Au8S (F-43m) / PET-OMAD-S (machine-learned potential) / wavenumber of the lowest-lying optical phonon at the Brillouin zone centre (negative if imaginary): -41.42 cm^-1
WC-type NbN, at 3 GPa / AM05 (remark: doubtful) / in-plane Drude plasma frequency: 1.786 eV / Drude plasma frequency for light polarized along c: 1.476 eV; vs measured: NbN (Fm-3m): plasma energy = 7.17 eV (film, 295 K, Drude-Lorentz fit to published optical spectra), plasma energy = 10.6 eV (film, ellipsometry)
PdPt<sub>3</sub>GeSi<sub>3</sub> (Pm, No. 6), ε<sub>biax</sub> = -0.5% in the (100) plane / PBE / length of lattice vector a: 5.719 angstrom / cell parameter along the b axis: 3.603 angstrom / c lattice constant: 6.069 angstrom / density: 11.27 g/cm3 / average nearest-neighbor distance ⟨d<sub>NN</sub>⟩: 2.461 angstrom / d<sub>min</sub>(Ge–first shell): 2.524 angstrom
Al<sub>2</sub>GaInN<sub>4</sub> (Pm, No. 6) / r2SCAN / static k value: 9.5
Nb<sub>2</sub>TaRb<sub>3</sub>O<sub>9</sub> (Cm, No. 8) / PBEsol / mean Rb-site bond distance (CN = 12): 2.866 angstrom
BiPtY (F-43m, No. 216), -1% [111] uniaxial strain / optB88-vdW / wavenumber of the lowest-lying optical phonon at the Brillouin zone centre (negative if imaginary): 114.5 cm^-1
AlGa<sub>2</sub> (I4/mmm, No. 139) / PBE / DOS within ~0.2 eV of E<sub>F</sub>: 0.377 states/eV per atom
Zn<sub>2</sub>Na (P6/mmm, No. 191) / LDA (remark: doubtful) / Fermi velocity averaged over the Fermi surface: 8.881 10⁵ m/s